Calculated properties

chalcopyrite MgSnAs2 [I-42d] by HSEsol => net magnetic moment μ 0.0 μ_B/atom
Zr₂ZnN [Cmcm, #63] by DFT (r2SCAN) => mass density 6.97 g/cm3, ΔE vs. competing phases 27 meV atom⁻¹, atomization energy per atom 5.56 eV atom⁻¹, total DOS at the Fermi energy 0.48 per eV per atom
Mo₁₅S₁₉ [P6₃/m, #176] by DFT (r2SCAN) (remark: the magnetic order is undecided) => site magnetic moment (max.) 0.07 Bohr magnetons, magnetisation μ_0M 0.01 T, Fermi-level spin polarization magnitude 17 %, min(E_non-FM) − E_FM 1 meV per magnetic atom
Ag₃AsSe₃ [R3c, #161] by DFT (r2SCAN) => ε_elec from r2SCAN 8.95
CsMgH3 [R-3m] by DFT (r2SCAN) => modulus of rigidity (G) 20 GPa, tensile modulus 48 GPa
PtAg2 [P-3m1], (10-10) surface by DFT (r2SCAN) => vacuum work function 4.5 eV
BaYCuFeO₅ [P4mm, #99] by DFT (r2SCAN) => B_0 125 GPa
Ag₄Bi₂O₅ [Pnna, #52] by G0W0@HSE06 => minimum direct G0W0 band gap (HSE06 starting point) 3.20 eV, excess of the smallest direct quasiparticle bandgap over the fundamental one in one-shot GW from HSE06 0.07 eV
Bi₈Se₃ [R3̄m, #166] by HSE06 with spin-orbit coupling => HSE06 band gap reduction due to spin-orbit coupling 0.00 eV
FeTiSbO6 [P42nm] by r²SCAN+U => formation enthalpy -2.2 eV atom⁻¹
BaBi₂O₆ [P3̄1m, #162] by mBJ => theoretical mBJ band gap indirectness (E_dir − E_g) 0.01 eV
(110)-oriented zinc-blende GaSb surface by r²SCAN+rVV10 => E_vac − E_VBM 4.7 eV [measured: ionisation energy 4.91 eV ((110) face)]
ordered MgSe₀.₅S₀.₅ [P4̄m2, #115] by hybrid DFT (HSE06) => theoretical VBM–CBM gap 3.9 eV
Zr₈Ru₃Zn [P4/mmm, #123] by DFT (r2SCAN) => modulus of rigidity (G) 60 GPa, tensile modulus 156 GPa
ZnSe₂ [P4̄2₁m, #113], light: sun, lifetime: 1, gap: HSE06, bands: semilocal by a photovoltaic cell's simulation (drift-diffusion, with HSE06's gap and AMSET on r²SCAN's bands) => solar cell efficiency 6.89 %, PV cell open circuit voltage under solar irradiation 1.13 V, J_sc/P_in under sunlight 73 mA/W, solar cell fill factor in sunlight 83 %
Ag₂GeTeO₆ [R3, #146] by AFQMC on cohesion (with the RPA's size correction) => cohesive energy from auxiliary-field quantum Monte Carlo 3.901 eV atom⁻¹, correlation share of E_coh 56 %
Y12Co6Ge [Im-3] by DFT (r2SCAN) => net magnetic moment μ 0.0 μ_B/atom
Fe₉Ti₃O₁₆ [P1̄, #2] by r²SCAN+U => B_0 168 GPa
Zr5CdPb3 [P63/mcm] by DFT (r2SCAN) => net magnetic moment μ 0.0 μ_B/atom
SiS [Pnma, #62] by hybrid DFT (HSE06) => theoretical VBM–CBM gap 0.3 eV
CdZnTe2 [I-42d] by derived from r²SCAN+rVV10 and from the RPA on formation and cohesion (on r²SCAN's orbitals) => RPA heat of formation per unit volume 2.95 kJ/cm³
Ge₃Se₂S [C2/m, #12] by hybrid DFT (HSE06) => theoretical VBM–CBM gap 0.1 eV
Ba₃Br₄Cl₂ [P1, #1] by r²SCAN+rVV10 => V/N 32 Å³/atom
Ti6AuIn [Pm-3] by DFT (PBEsol) => formation enthalpy -0.3 eV atom⁻¹